First-principles data

Within r2SCAN+U, monoclinic BaVO3 [P21/m] is found to have a density of 5.09 g/cm³ and an energy above competing phases of 70 meV/atom. Within r2SCAN, CaSiB3 [I41/amd] is found to have a density of 2.59 g/cm³, an energy above competing phases of 18 meV/atom, a cohesive energy of 5.51 eV/atom and a states at Fermi level of 0.14 per eV per atom. Within PBE, wurtzite MgTe is found to have a volume of 34.5 Å³/atom. In the lab, it shows a volume of 33.00 Å³/atom (diffraction). Within r2SCAN+rVV10, orthorhombic TlLuZnTe3 [Cmcm] is found to have a volume of 30.6 Å³/atom. Within r2SCAN, monoclinic Y2Te4O11 [C2/c] is found to have an electronic permittivity by r2SCAN of 4.38. Within r2SCAN+rVV10, PbRuO3 [Fd-3m] (no spin) is found to have a density of 8.95 g/cm³, a cohesive energy of 4.85 eV/atom and a states at Fermi level of 0.764 per eV per atom. Within G₀W₀@r2SCAN, before the exciton, rhombohedral Ba2CdB6O12 [R-3] is found to have a calculated band gap by G0W0, before the exciton of 7.38 eV. Within r2SCAN, cubic K2SnBr6 [Fm-3m] is found to have a density of 3.72 g/cm³, an energy above competing phases of 16 meV/atom and a cohesive energy of 2.79 eV/atom. Experiment gives K2SnBr6 (phase not stated) a density of 3.783 g/cm³. trigonal Y3SBr7 [P3m1] was studied in HSE06, where its calculated band gap equals 4.29 eV. cubic Ho3S4 [I-43d] was studied in PBE, where its volume equals 20.2 Å³/atom. Within PBE, Sm3O4Br [Cmcm] (remark: 4f levels left out) is found to have a calculated least direct gap of 3.98 eV. rhombohedral TiS [R-3m] was studied in r2SCAN, where its largest atomic moment equals 1.05 μB, its magnetisation equals 0.00 T and its size of the spin polarisation at Fermi level equals 0.0 %. tetragonal RbIn3Te4 [P4/mcc] was studied in r2SCAN+rVV10, where its net moment equals 0.00 μB/atom. Within PBEsol+DMFT at 600 K, paramagnetic, cubic CaCu3O4 [Pm-3n] (double counting: following, kelvin: 600) is found to have a paramagnet's largest lasting local moment along one axis by DMFT of 0.8 μB and a largest instantaneous local moment along one axis by DMFT of 0.93 μB. Within PBE, tetragonal Ti2OsPd [P4/mmm] is found to have an energy of formation of -0.58 eV/atom. hexagonal CsBaPt2As2 [P-6m2] was studied in r2SCAN, where its largest atomic moment equals 0.08 μB, its magnetisation equals 0.03 T, its size of the spin polarisation at Fermi level equals 13 % and its lead of parallel spins over the best other order equals 0.9 meV per magnetic atom. hexagonal CeOs3B2 [P6/mmm] (compare: mixture) was studied in PBE, where its volume in PBE equals 13.59 Å³ per atom and its formation energy in PBE equals -0.358 eV per atom. Mo3Be8Al [R3m] was studied in r2SCAN, where its volume equals 10.3 Å³/atom. monoclinic KGeCl3 [P21/m] was studied in r2SCAN+rVV10, where its density equals 2.62 g/cm³, its energy above competing phases equals -33 meV/atom and its cohesive energy equals 3.33 eV/atom. Within r2SCAN, cubic Gd3S4 [I-43d] is found to have a density of 6.72 g/cm³, an energy above competing phases of 55 meV/atom, a cohesive energy of 5.69 eV/atom and a states at Fermi level of 0.83 per eV per atom. rhombohedral AgBiS2 [R-3m] was studied in r2SCANh, where its volume equals 22.3 Å³/atom. In the lab, AgBiS2 (P-3m1) shows a volume of 22.79 Å³/atom (diffraction). Within r2SCAN+U, monoclinic CaCrSiO5 [C2/c] is found to have a volume of 11.0 Å³/atom. rhombohedral BaGe7P12 [R-3] was studied in r2SCAN+rVV10, where its net moment equals 0.00 μB/atom. Within HSE06, Li2CaAmH6 [Fm-3m] is found to have a density of 5.13 g/cm³. YNiMnO4 [P21] was studied in r2SCAN+U+rVV10, where its volume equals 10.6 Å³/atom. orthorhombic CsTc3Te3 [Immm] was studied in r2SCAN+rVV10, where its density equals 6.57 g/cm³, its energy above competing phases equals 305 meV/atom, its cohesive energy equals 4.19 eV/atom and its states at Fermi level equals 0.50 per eV per atom. Within HSEsol, tetragonal ordered Mg0.8Cd0.2S [I-4] is found to have a volume of 22.7 Å³/atom. Within r2SCAN, orthorhombic Cs2PdAs2 [Cmcm] is found to have a net moment of 0.00 μB/atom. Within HSE06, trigonal TlNO2 [P3121] is found to have a calculated band gap of 2.79 eV. tetragonal La2Rh2Sn [P4/mbm] was studied in PBE, where its density equals 8.48 g/cm³, its cohesive energy equals 5.40 eV/atom and its states at Fermi level equals 0.62 per eV per atom. Within r2SCAN, rhombohedral Na2AgYCl6 [R-3] is found to have a net moment of 0.00 μB/atom. tetragonal KMnS2 [I-42d] was studied in r2SCAN, where its density equals 2.75 g/cm³, its energy above competing phases equals 77 meV/atom and its cohesive energy equals 3.60 eV/atom.